First-principles data

Cu1 Te2 Y1 in Pnma
functional: r2SCAN
calculated lowest direct bandgap: 0.84 eV

KAuO2 in Cmcm
functional: HSE06
calculated lowest direct bandgap: 3.53 eV

B1 Cs3 O3 in Cmcm
functional: PBE
calculated lowest direct bandgap: 1.48 eV

I1 Ir1 Te1 in P3m1
functional: HSE06
calculated lowest direct bandgap: 1.79 eV

As1 Mn4 Na1 S3 in P4mm
functional: r2SCAN
calculated lowest direct bandgap: 0.85 eV

RbInSe2 in C2/c
functional: HSE06
calculated lowest direct bandgap: 2.61 eV

Cl5 Cs1 Hg2 in C2/m
functional: HSE06
calculated lowest direct bandgap: 3.80 eV

Cr1 Cs1 F4 in P-62m
functional: r2SCAN+U+rVV10
calculated lowest direct bandgap: 3.28 eV

F4 Li3 O2 P1 in Ama2
functional: HSE06
calculated lowest direct bandgap: 8.42 eV
calculated density: 2.13 g/cm³
E_hull (compound itself excluded from the hull): 39 meV atom⁻¹

Bi2BrCl5 in P1
functional: PBE
calculated lowest direct bandgap: 3.76 eV

chalcopyrite AgAlTe2
functional: HSE06
calculated lowest direct bandgap: 2.07 eV
experimental value: band gap 2.27 eV

KCo2F6 in P42/mmc
functional: r2SCAN+U
calculated lowest direct bandgap: 1.87 eV

K1 O6 Sc1 Ti2 in Pc
functional: r2SCAN+U
calculated lowest direct bandgap: 2.91 eV

Cs1 K1 Na1 Sb1 in R3m
functional: r2SCANh
calculated lowest direct bandgap: 1.61 eV
calculated density: 3.38 g/cm³

Zn3SnO2N2 in Pm
functional: HSE06
calculated lowest direct bandgap: 0.84 eV

Cl2 Ni1 Se6 in P-1
functional: HSE06
calculated lowest direct bandgap: 1.98 eV

Ir5Se6Br3 in P1
functional: HSE06
calculated lowest direct bandgap: 1.16 eV

F6 Mg1 Zr1 in Fm-3m
functional: PBE0
calculated lowest direct bandgap: 10.02 eV
calculated density: 2.99 g/cm³
E_hull (compound itself excluded from the hull): -48 meV atom⁻¹

Ni3 Rb2 Se4 in Fddd
functional: HSE06
calculated lowest direct bandgap: 2.09 eV
calculated density: 4.77 g/cm³

ZnGeN2 in P-4m2
functional: HSE06
calculated lowest direct bandgap: 2.46 eV
experimental value: ZnGeN2 (Pna21): band gap 3.4 eV (direct)

double perovskite Ba2ScNbO6
functional: r2SCANh
calculated lowest direct bandgap: 4.07 eV
calculated density: 6.08 g/cm³
E_hull (compound itself excluded from the hull): -92 meV atom⁻¹

Au1 Rb1 in Fm-3m
functional: PBE
calculated lowest direct bandgap: 2.32 eV

B1 Be2 F2 K1 O3 in R32
functional: HSE06
calculated lowest direct bandgap: 8.40 eV
experimental value: optical gap 8.43 eV (UV absorption edge)

Al1 Li3 S3 in P21
functional: HSE06
calculated lowest direct bandgap: 5.12 eV

Cr1 Mn1 O4 in Pca21
functional: r2SCANh
calculated lowest direct bandgap: 1.43 eV
calculated density: 4.93 g/cm³

Au1 Ba1 F1 Te1 in P4/nmm
functional: HSE06
calculated lowest direct bandgap: 1.46 eV

Br1 H1 Sr1 in P4/nmm
functional: HSE06
calculated lowest direct bandgap: 4.79 eV

Cl5 Cs2 I1 Sb1 in P4/mmm
functional: HSEsol
calculated lowest direct bandgap: 1.04 eV
bandgap calculated with spin–orbit coupling (SOC): 0.83 eV
calculated density: 3.72 g/cm³
E_hull (compound itself excluded from the hull): 19 meV atom⁻¹

Tl2CO3·H2O in P1
functional: HSE06
calculated lowest direct bandgap: 4.41 eV

F6 Hg1 Pd2 in R3
functional: HSE06
calculated lowest direct bandgap: 3.17 eV
calculated density: 6.08 g/cm³

La1 O6 Rb1 Tc2 in Pmma
functional: r2SCAN
calculated lowest direct bandgap: 1.73 eV

Lu1 O2 Tl1 in R-3m
functional: HSE06+D3
calculated lowest direct bandgap: 2.15 eV
calculated density: 10.87 g/cm³
E_hull (compound itself excluded from the hull): 95 meV atom⁻¹